When tetragonal CoCu8 [I4/mmm] is calculated with EAM (force field), the elastic constant C44 is 79.74 GPa, the Poisson's ratio (Hill average) is 0.332, the longitudinal speed of sound in a polycrystal is 4.763 km/s, the transverse speed of sound in a polycrystal is 2.391 km/s and the elastic Debye temperature is 351.2 K.
We ran HSE06 on CsCl-type zinc monoxide (remark: doubtful) and found that its calculated smallest direct gap is 2.095 eV. In the lab, ZnO (P63mc) shows a band gap of 3.4 eV.
We ran PBEsol on rhombohedral CrV2MoO6 [R3] (biaxially strained by -2.4% in the (0001) plane) and found that its density of states within about 0.2 eV of the Fermi level is 0.564 states/eV per atom, its spin polarisation near the Fermi level is -9.65 %, its largest spin moment on one atom is 1.881 μB, its energy relative to the unstrained cell is 10.08 meV/atom and its mean in-plane stress, positive in tension is -7.178 GPa.
When orthorhombic TaAs2PO10 [Fmmm] (at p = 8 GPa) is calculated with PBEsol, the calculated band gap is 1.14 eV.
We ran HSE06 on Rb3KNa2Li2Te4 [Fmm2] and found that its calculated smallest direct gap is 2.949 eV.
We ran HSE06+D3(BJ) on orthorhombic Ta3ReS6Se2 [Imm2] (remark: doubtful: it includes the strain energy of another functional's geometry) and found that its formation energy is -1.08 eV per atom.
We ran PET-OMat-S (machine-learned potential) on Cr3Fe [Cmcm] (remark: without LO-TO splitting) and found that its highest zone-center phonon is 316 cm⁻¹.
When trigonal ZrSnPt3Se10 [P3m1] is calculated with r2SCAN+rVV10+SOC, the density of states within about 0.4 eV of the Fermi level is 0.140 states/eV per atom.
When stannite Cu2HgGeS4 [I-42m] (-3% biaxial strain in the (110) plane) is calculated with HISS, the calculated smallest direct gap is 1.565 eV. In experiments on unstrained Cu2HgGeS4 (high-temperature orthorhombic, Pmn21), the band gap is 1.6 eV.
When tetragonal Nb4Sn4BiSb3 [I4mm] is calculated with PET-OMat-S (machine-learned potential), the formation energy is -0.07 eV per atom.
When orthorhombic Hf3ZrO8 [Cmmm] is calculated with SevenNet-0 (machine-learned potential), the volume is 11.0 Å³ per atom.
When orthorhombic RbKC2O2 [Cmcm] (uniaxially strained by -3% along [010]) is calculated with LDA, the electron effective mass is 0.63 electron masses.
We ran r2SCAN on tetragonal Mn2Co4AlGe [P4/mmm] (uniaxially strained by -1.5% along [001]) and found that its lattice constant a is 4.031 Å, its lattice constant c is 5.590 Å, its density is 8.138 g/cm³, its mean distance to the nearest neighbour is 2.449 Å, its shortest distance from Ge to its first shell of neighbours is 2.446 Å and its longest distance from Ge to its first shell of neighbours is 2.446 Å.
We ran PBEsol on Sc4CoCu2Ga [R-3m] (-1.2% biaxial strain in the (10-10) plane) and found that its density of states within about 0.2 eV of the Fermi level is 0.620 states/eV per atom, its energy relative to the unstrained cell is 2.614 meV/atom and its mean in-plane stress, positive in tension is -2.135 GPa.
We ran PBEsol on PdPt2Ni4 [C2/m] and found that its formation energy is -0.01 eV per atom.
We ran HSE06 on monoclinic Cd2SnSe3S [Cm] (uniaxially strained by +1.2% along [001]) and found that its calculated band gap is 2.17 eV.
When tetragonal Sc2Cu2Al [P4/mbm] is calculated with PET-MAD-S 1.6 (machine-learned potential) (remark: without LO-TO splitting), the highest zone-center phonon is 257 cm⁻¹.
When LiNbRuGe [F-43m] is calculated with PET-OMat-S+D3(BJ) (machine-learned potential), the bulk modulus is 180 GPa.
When rhombohedral RuPt2AgAl4 [R-3m] is calculated with MACE-MPA-0 (machine-learned potential), the formation energy is -0.70 eV per atom.
We ran r2SCAN+D3(BJ) on triclinic C14H14N4O6 [P-1] and found that its longest distance from H to its first shell of neighbours is 1.117 Å.
When tetragonal LiBSe2 [I-42d] is calculated with MS0, the hole mass (harmonic mean over directions) is 0.416 m_e and the median energy of the optical transitions is 6.761 eV.
We ran PBEsol on rutile titanium(IV) oxide [P42/mnm] and found that its formation energy is -3.09 eV per atom. In the lab, it shows a formation enthalpy of -943.9 kJ/mol (298 K, CODATA review of thermochemical data).
We ran r2SCAN on cubic Nb6MnMg [Pm-3] (uniaxially strained by -2.4% along [111]) and found that its energy relative to the unstrained cell is 2.041 meV/atom and its uniaxial stress, positive in tension is -1.519 GPa.
We ran vdW-DF3-opt2 on tetragonal K2BrI [P4/mmm] and found that its formation energy is -1.87 eV per atom.
When cubic PuPd3C [Pm-3m] is calculated with r2SCAN, the magnetic moment is 1.03 μB per atom.
We ran LDA on tetragonal LiBa4TaNb2O12 [I4/mmm] (in the LiSr4TaNb2O12 lattice) and found that its calculated band gap is 2.33 eV.
We ran PBEsol on orthorhombic LaTaO4 (lanthanum orthotantalate) [Pbca] (biaxially strained by +1.2% in the (001) plane) and found that its hole mass (harmonic mean over directions) is 0.904 m_e, its energy relative to the unstrained cell is 3.908 meV/atom and its mean in-plane stress, positive in tension is 3.588 GPa.
When C22H10Cl4N2 [P-1] (at 1 GPa) is calculated with rVV10, the volume is 11.3 Å³ per atom. In experiments on C22H10Cl4N2 (P-1) at ambient pressure, the volume is 12.57 Å³/atom (174 K, diffraction).
We ran evGW0@r2SCAN on cubic CsSbN2 [Fd-3m] (at p = 2 GPa) and found that its calculated band gap is 2.04 eV.
When tetragonal BaCuCrAs2 [I-4m2] (FM configuration) is calculated with TM, the density of states within about 0.4 eV of the Fermi level is 0.443 states/eV per atom, the spin polarisation near the Fermi level is 83.74 % and the largest spin moment on one atom is 2.980 μB.
When tetragonal LiAlO2 (lithium aluminium oxide) [I-42d] (I-42d configuration) is calculated with PBEsol, the volume is 10.1 Å³ per atom. Experimentally, LiAlO2 (P41212) has a volume of 10.43 Å³/atom (345 K, diffraction).
When trigonal LaGdGeN2O2 [P3m1] is calculated with r2SCAN, the formation energy is -1.95 eV per atom.